DFT results

SCAN predicts that LiTaRuGe [F-43m] has an average volume per atom of 13.8 Å³/atom.

MS-B86bl predicts that Ti2NbN3 [Immm] has an average volume per atom of 10.0 Å³/atom.

WC predicts that NaYS2 [R3m] has an average volume per atom of 22.8 Å³/atom. When NaYS2 (R-3m) is measured, the volume is 22.49 Å³/atom (302 K, diffraction).

DFT (PBEsol) gives NaCdSb [P63/mmc] an average volume per atom of 27.6 Å³/atom.

hybrid DFT (HSE06) predicts that Al₅InAs₆ [P-31m] (-3% uniaxial strain along [1-100]) has an average volume per atom of 18.7 Å³/atom.

SCAN+rVV10 predicts that La₂S₂Te [Immm] has an average volume per atom of 35.7 Å³/atom.

hybrid DFT (HSE06) gives CsRb3Te2 [P-4m2] an average volume per atom of 54.2 Å³/atom.

r2SCAN+rVV10 gives MgCd₄Te₅ [R3m] an average volume per atom of 34.4 Å³/atom.

TPSS gives Zr₂AgZn [P4/mmm] an average volume per atom of 18.8 Å³/atom.

DFT (PBEsol) predicts that Rb2NaZnF6 [Fm-3m] has an average volume per atom of 15.0 Å³/atom.

DFT (PBEsol) predicts that In₃GaAlN₅ [R3m] has an average volume per atom of 13.6 Å³/atom.

BEEF-vdW predicts that inverse Heusler Mn₂RuSn [F-43m] has an average volume per atom of 15.8 Å³/atom.

rVV10 gives SnS2 [P21/c] an average volume per atom of 27.6 Å³/atom.

r2SCAN+D3(BJ) predicts that chalcopyrite ZnGeP2 [I-42d] has an average volume per atom of 19.6 Å³/atom. In experiments on it, the volume is 20.05 Å³/atom (diffraction).

DFT-LDA predicts that Te [P3₁21] has an average volume per atom of 31.0 Å³/atom. Experimentally, it has a volume of 33.77 Å³/atom (diffraction).

WC gives K₃Tl₂InI₆ [Cm] an average volume per atom of 41.4 Å³/atom.

DFT (r2SCAN) predicts that Fe₄Al₃ [I4/mmm] (+1.5% uniaxial strain along [001]) has an average volume per atom of 12.8 Å³/atom.

DFT (PBEsol) predicts that GaAl2N3 [P63mc] (+1% biaxial strain in the (0001) plane) has an average volume per atom of 10.9 Å³/atom.

SevenNet-0 (machine-learned potential) predicts that Pt₂Zn₂Si [P-3m1] has an average volume per atom of 16.2 Å³/atom.

r2SCAN+SOC gives InGa₃P₂Sb₂ [Pm] an average volume per atom of 25.6 Å³/atom.

HSE06+D3(BJ) gives LiH₄WNS₄ [I-4] an average volume per atom of 16.0 Å³/atom.

WC gives A15 V₃As [Pm-3n] an average volume per atom of 12.9 Å³/atom.

DFT (r2SCAN) gives AlB₂N₂P [I-4m2] an average volume per atom of 9.4 Å³/atom.

hybrid DFT (HSE06) predicts that In₃P₂Sb [P-4m2] has an average volume per atom of 28.6 Å³/atom.